* trigonal Y3Co2 [P-3m1, No. 164]: PBEsol lattice constant a 4.578 Å, lattice constant c 5.791 Å, density 6.075 g/cm³, mean distance to the nearest neighbour 2.803 Å, shortest distance between two atoms 2.791 Å [measured: Y3Co2 (Pnnm): density 5.58 g/cm³ (single crystal, X-ray density, X-ray diffraction)]
* hexagonal Hf3Pd2Al3 [P-62m, No. 189]: r2SCAN lattice constant a 7.121 Å, lattice constant c 3.326 Å, density 9.427 g/cm³, mean distance to the nearest neighbour 2.760 Å, mean distance from Hf to its 12 nearest neighbours 2.981 Å
* Cd2Zn2Se3Te [Cm], As substituting for Se (site 1 of 6), 1 in 12: r2SCAN lattice constant a 28.77 Å, lattice constant b 4.194 Å, lattice constant c 7.404 Å, mean distance from the doped site to its 4 nearest neighbours 2.496 Å, change in volume per atom -0.263 %
* tetragonal ZnIn2SnAs4 [I-42m, No. 121], zinc-site gallium (Ga(Zn)), 1 out of 4: r2SCAN lattice constant a 6.018 Å, lattice constant c 11.99 Å, mean distance from the doped site to its 4 nearest neighbours 2.486 Å, change in volume per atom 1.007 %
* monoclinic MgCd7Te8 [Cm, No. 8], tellurium-site chlorine (Cl(Te)) (site 3 of 8), 1 out of 24: r2SCAN lattice constant a 8.028 Å, lattice constant b 4.634 Å, lattice constant c 30.30 Å, mean distance from the doped site to its 4 nearest neighbours 2.837 Å, change in volume per atom 0.066 %
* rhombohedral Zn5S3Te2 [R3m, No. 160]: r2SCAN lattice constant a 4.024 Å, lattice constant c 49.24 Å
* hexagonal Co3NiCu2 [P-6m2, No. 187]: r2SCAN lattice constant a 2.475 Å, lattice constant c 12.34 Å, density 9.200 g/cm³, mean distance to the nearest neighbour 2.466 Å, shortest distance between two atoms 2.458 Å
* orthorhombic SrCuSn2 [Cmcm, No. 63]: PBEsol lattice constant a 4.538 Å, lattice constant b 19.26 Å, lattice constant c 4.521 Å, density 6.532 g/cm³, mean distance to the nearest neighbour 2.800 Å, shortest distance between two atoms 2.544 Å [measured: a = 4.57, b = 19.55, c = 4.52 Å (diffraction, on the paper's own axes)]
* trigonal Ti2WRu6Al3 [P-3m1, No. 164], titanium-site silver (Ag(Ti)), 1 out of 6: r2SCAN lattice constant a 4.300 Å, lattice constant c 10.51 Å, mean distance from the doped site to its 14 nearest neighbours 2.817 Å, change in volume per atom 0.242 %
* BaFeN3 [P-1]: PBEsol lattice constant a 4.456 Å, lattice constant b 6.007 Å, lattice constant c 7.366 Å
* tetragonal ErFe2Si2 [I4/mmm, No. 139]: PBEsol lattice constant a 3.888 Å, lattice constant c 9.493 Å [measured: a = 3.889, c = 9.899 Å (ThCr2Si2 type)]
* TaTi5C4Si2 [P-3m1]: r2SCAN lattice constant a 3.079 Å, lattice constant c 17.76 Å
* CdSnPAs [I212121]: r2SCAN lattice constant a 6.005 Å, lattice constant b 6.067 Å, lattice constant c 11.81 Å
* Pt4S2Se3Te3, sheet: r2SCAN+D3(BJ) lattice constant a 3.770 Å, lattice constant b 6.514 Å, height between the outermost atoms 8.211 Å
* trigonal Co5Pd3 [P3m1, No. 156]: PBEsol lattice constant a 2.607 Å, lattice constant c 16.57 Å, density 10.45 g/cm³, mean distance to the nearest neighbour 2.481 Å, shortest distance between two atoms 2.391 Å
* orthorhombic VCr2AlB4 [Pmmm, No. 47]: r2SCAN lattice constant a 2.935 Å, lattice constant b 2.944 Å, lattice constant c 8.064 Å